Simulation summary

At the DFT (PBEsol) level, a free-standing 2D crystal of ordered PbS<sub>0.5</sub>Se<sub>0.5</sub> (+4% uniaxial strain along a shortest lattice vector) shows a transverse strain in the plane of -2.281 %.
At the DFT-LDA level, ordered Cd<sub>0.75</sub>Hg<sub>0.25</sub>S<sub>0.25</sub>Te<sub>0.75</sub> in Ima2, No. 46 shows a formation energy of -0.35 eV/atom.
At the SevenNet-l3i5 (machine-learned potential) level, ordered TaW<sub>0.5</sub>Mo<sub>1.5</sub> in Amm2, No. 38 (+4.5% shear strain between [001] and [100]) shows an energy relative to the unstrained cell of 5.692 meV/atom and a shear stress of 2.459 GPa.
At the MACE-MPA-0 (machine-learned potential) level, ordered Hf<sub>0.5</sub>Zr<sub>0.5</sub>TaSi<sub>2</sub> in Pmm2, No. 25 shows a lowest optical phonon at the zone centre (negative if imaginary) of -41.03 cm⁻¹.
According to GFN1-xTB (tight binding), Ga<sub>4</sub>Al<sub>2</sub>P<sub>3</sub>As<sub>3</sub> in P3m1, No. 156 (-0.5% uniaxial strain along [11-20]) has a volume of 22.6 Å³/atom.
According to DFT-LDA, the hafnium molybdenum nitride HfMoN<sub>2</sub> in P-3m1, No. 164 (+1% biaxial strain in the (0001) plane) has a computed band gap of 0.00 eV.
According to GFN1-xTB (tight binding), ordered Sn<sub>0.25</sub>Si<sub>0.75</sub>C in P-43m, No. 215 (at 12 GPa) has a volume of 11.1 Å³/atom.
According to PET-OMAD-S (machine-learned potential), ordered Hf<sub>0.5</sub>Zr<sub>0.25</sub>Ti<sub>0.25</sub>Si in Pm, No. 6 (-0.8% biaxial strain in the (010) plane) has a volume of 16.2 Å³/atom.
According to PET-MAD-S 1.6 (machine-learned potential), the rhenium molybdenum oxide ReMoO<sub>6</sub> in P4/mmm, No. 123 (-1% biaxial strain in the (001) plane) has an energy relative to the unstrained cell of 5.519 meV/atom and a mean in-plane stress, positive in tension of -6.821 GPa.
At the rigid-ion Morse (force field) level, MgZn3O4 in Pm shows a volume of 11.7 Å³/atom.
At the DFT (PBEsol) level, ordered In<sub>0.4</sub>Ga<sub>0.4</sub>Al<sub>0.2</sub>P in R3m, No. 160 (-3.6% biaxial strain in the (0001) plane, other dimensions held) shows a hole mass (harmonic mean over directions) of 0.283 m_e, an energy relative to the unstrained cell of 36.38 meV/atom and a mean in-plane stress, positive in tension of -7.751 GPa.
At the MACE-MPA-0 (machine-learned potential) level, TaNb2P3 in Immm (remark: without LO-TO splitting) shows a highest zone-center phonon frequency of 331 cm-1.
According to DFT (PBEsol), the manganese sulfide MnS<sub>2</sub> in Pa-3, No. 205 (spins alternating (001) planes) has a volume of 13.5 Å³/atom.
According to DFT (PBEsol), NaSn2As2 in R-3m (+1% biaxial strain in the (0001) plane) has a volume of 25.8 Å³/atom. In experiments on unstrained NaSn2As2 (R-3m), the volume is 25.55 Å³/atom (diffraction).
At the PET-OMAD-S (machine-learned potential) level, Na<sub>4</sub>AgAlSn<sub>2</sub> intermetallic in C2/m, No. 12 (remark: without LO-TO splitting) shows a highest zone-center phonon frequency of 347 cm-1.
At the PET-MAD-S 1.6 (machine-learned potential) level, ordered Si<sub>0.5</sub>Ge<sub>0.5</sub> in P-3m1, No. 164 shows a formation energy of 0.02 eV/atom.
According to r2SCAN meta-GGA, inverse perovskite Sr<sub>3</sub>SnO (-3% uniaxial strain along [110]) has a volume of 26.8 Å³/atom.
At the HSE06 hybrid DFT level, a free-standing 2D crystal of titanium tin sulfide TiSnS<sub>4</sub> shows a computed band gap of 0.87 eV.
According to WC, the zirconium vanadium carbide ZrV<sub>4</sub>C<sub>3</sub> in P6<sub>3</sub>/mmc, No. 194 (at 5 GPa) has a density of states within about 0.4 eV of the Fermi level of 0.702 states/eV per atom.
At the r2SCAN meta-GGA level, a sheet of GaS (+0.5% uniaxial strain in its plane, at right angles to a shortest lattice vector) shows an electron affinity of 3.74 eV.
At the DFT (PBE) level, Al2PAs in R3m (at 8 GPa) shows a hole mass (harmonic mean over directions) of 0.302 m_e.
At the SCAN level, TiBiFe2O6 in R3 (biaxial ε_∥ = -3%, (11-20) plane) shows a density of states within about 0.2 eV of the Fermi level of 0.538 states/eV per atom, a spin polarisation near the Fermi level of 0.15 % and a largest spin moment on one atom of 3.830 μB.
According to DFT-LDA, the lanthanum aluminum oxide LaAlO<sub>3</sub> in I4/mcm, No. 140 (remark: doubtful: it includes the strain energy of another functional's geometry) has an energy relative to the R-3c structure of -0.19 meV/atom.
At the GW (G₀W₀@PBE) level, CdI2-type HfSe<sub>2</sub> shows a computed smallest direct gap of 2.092 eV. When it is measured, the smallest direct gap is 2.02 eV (1T, reflectivity).